Calculated properties

When a neutral helium interstitial defect (He_i) in AuAg (P-3m1) (36-atom cell, Au-rich growth conditions) is calculated with r2SCAN meta-GGA, the energy of formation is 3.01 eV.
When a neutral Zr vacancy in CsUZrTe5 (Pmma) (32-atom cell, from the pure elements) is calculated with r2SCAN meta-GGA (remark: doubtful), the energy of formation is 3.77 eV.
When Tl2Te3 (dithallium tritelluride) (C2/m) is calculated with HSE06 hybrid DFT, the computed E_gap (HOMO-LUMO) is 0.000 eV.
We ran r2SCAN meta-GGA on Ti2MnPt2CuAl2 (P-4m2) and found that its D(E) averaged from about 0.4 eV below to about 0.4 eV above E_F is 0.371 states/eV per atom.
When Pb2SnSe3 (alloy, Fm-3m) is measured, the band gap is 0.1 eV (film, doped, 2 K, infrared Landau-level magneto-spectroscopy). We ran HISS on the (010) surface plane of Pb2SnSe3 (Cmmm) (film thickness 9.1 Å) and found that its computed bandgap is 0.84 eV.
When a substitutional tin impurity at the silicon site (Sn_Si) in Co3Si (P6_3/mmc) (1 in every 6 substituted) is calculated with mBEEF, the D(E) averaged from about 0.4 eV below to about 0.4 eV above E_F is 0.763 states/eV per atom, the spin polarization near the Fermi level is -48.29 %, the M_tot per cell is 22.57 μ_B and the highest spin moment of any atom is 1.367 μ_B.
We ran r2SCAN meta-GGA on a neutral chromium vacancy (V_Cr) in CrFeCo2 (P4/mmm) (32 atoms per supercell, pure elements as reference) (remark: doubtful: the run may have ended in a false, metastable or unconverged electronic or spin state) and found that its energy of formation is 5.75 eV.
We ran GGA-PBEsol on YbHg (Pm-3m) (remark: doubtful: the average over energy may be far from the value at the Fermi level itself, and can even change the other way) and found that its D(E) averaged from about 0.4 eV below to about 0.4 eV above E_F is 5.194 states/eV per atom.
We ran GGA-PBEsol on Zn3Cd2S4Se (P1) and found that its volume per atom is 21.8 Å^3/atom.
We ran r2SCAN meta-GGA on a substitutional titanium impurity at the chromium site (Ti_Cr) in CrFe2Al (P4/mmm) (1 in every 8 substituted) (remark: doubtful: the cells may be in different spin or electronic states, so their differences needn't come from the stated change) and found that its D(E) averaged from about 0.4 eV below to about 0.4 eV above E_F is 0.729 states/eV per atom, its spin polarization near the Fermi level is 11.40 %, its M_tot per cell is 4.322 μ_B and its highest spin moment of any atom is 1.732 μ_B.
We ran r2SCAN+D3(BJ)-ATM on the (010) surface of Zr5CN4 (Immm) (6.9 Å film) and found that its E_vac − E_F is 2.38 eV.
We ran r2SCAN+SOC on neutral antisite rhodium on the molybdenum sublattice (Rh_Mo) (site 2 of 3) in Nb6Mo5Rh (C2/m) (24 atoms per supercell, pure elements as reference) (remark: doubtful: it includes the strain energy of another functional's geometry) and found that its energy of formation is -0.62 eV.
We ran r2SCAN meta-GGA on TaSn2Se6 (C2/m) (remark: doubtful: it includes the strain energy of another functional's geometry) and found that its E_form is -0.56 eV/atom.
When a neutral tellurium vacancy (V_Te) (6-fold site) in Bi2Sb2Se3Te3 (C2/m) (calculated in a cell of 30 atoms) is calculated with r2SCAN+D3(BJ), the average displacement of first-nearest-neighbor atoms away from the defect site is -0.153 Å and the maximum atomic displacement in the host lattice is 0.154 Å.
When WNi3Zn2 (P4/mmm) is calculated with MACE-MPA-0 (machine-learned potential), the lowest q = 0 optical phonon frequency ν_opt (minus sign if imaginary) is 79.86 cm⁻¹.
When the (10-11) surface of SrAg2Te2 (P-3m1) (3.5 Å film) is calculated with HISS, the ionization potential is 4.81 eV.